tungsten diphosphide (Cmc21, #36), +1% biaxial strain in the (100) plane by DFT (PBE) => mean atomic volume 15.1 Å³ per atom; vs measured: unstrained WP2 (Cmc21): volume 14.64 Å³/atom (diffraction)
gallium nitride, -1.5% biaxial strain in the (11-20) plane by DFT (PBE) => perpendicular strain ε⊥ along the (11-20) normal 0.979 %